Computed values

Hf3RhAu2Al3 (space group P-62m), (10-10) surface plane, 17.3 Å film; HSE06 hybrid DFT (remark: doubtful: it includes the strain energy of another functional's geometry); surface energy: 2.05 J/m2
MnPd5Bi (space group P4/mmm), neutral manganese-on-bismuth antisite, 28-atom cell, from the pure elements; r2SCAN meta-GGA; formation energy: 0.92 eV
NpOI (space group P4/nmm), sheet, 1 layer; LDA+U; ionization potential: 4.73 eV
LiNbO3-type zinc tin trioxide (space group R3c), tantalum replacing zinc, 1 in 8; BEEF-vdW (remark: doubtful: it includes the strain energy of another functional's geometry); substitution energy: -1.30 eV
ordered Mg0.625Zn0.375O (space group Pm), neutral oxygen monovacancy (site 2 of 8), 32-atom cell, from the pure elements; MACE-MPA-0 (machine-learned potential); formation energy: 5.65 eV
ZB indium monoarsenide, carbon replacing arsenic, 1 in 16; r2SCAN meta-GGA (remark: doubtful); substitution energy: 3.30 eV
orthorhombic CuGeO3 (space group Pmma), Nb substituting for Ge, 1 in 6; HSE06 hybrid DFT (remark: not the ground state); theoretical widest gap near the Fermi level: 2.456 eV; theoretical gap between filled and empty levels: 0.000 eV; net spin moment of the cell: 5 μB; largest spin moment on one atom: 0.753 μB [observed: undoped CuGeO3 (orthorhombic chain germanate, Pmma): band gap = 3.5 eV (optical absorption)]
Ca5MnSe6 (space group C2/m); EV93; largest spin moment on one atom: 4.419 μB
VNi (space group P4/mmm); DFT (PBEsol); theoretical band gap: 0.00 eV
Bi2Te3-type In2Te3 (space group R-3m), Ti substituting for In, 1 in 14; HSE06+D3(BJ); substitution energy: -0.96 eV
Ca3Pt2Au (space group Cmmm); DFT (PBEsol); elastic Debye temperature: 222.6 K
ordered Zr0.5Ti0.5SiTe (space group P4mm); r2SCAN meta-GGA (remark: doubtful: it relaxed to a cell whose proportions differ from the given one's by over 8%); bulk modulus: 42 GPa
tantalum disilicide (TaSi2) (space group P3212), ruthenium replacing silicon, 1 in 18; r2SCAN meta-GGA; lattice constant a: 4.774 Å; lattice constant c: 6.622 Å; mean distance from the doped site to its 14 nearest neighbours: 2.837 Å; change in volume per atom: 0.880 %
Hg5Zn3Te8 (space group P1), Cd substituting for Zn (site 2 of 3), 1 in 6; DFT-LDA (remark: doubtful: the k-points may have missed a band edge, or a crossing of bands); theoretical gap between filled and empty levels: 0.049 eV
SrTeF6 (space group C2/m); PBEsol+D3(BJ) (remark: doubtful: it includes the strain energy of another functional's geometry); formation energy: -2.77 eV/atom
MgZrN2 (space group Pnma); r2SCAN+D3(BJ)-ATM; formation energy: -1.61 eV/atom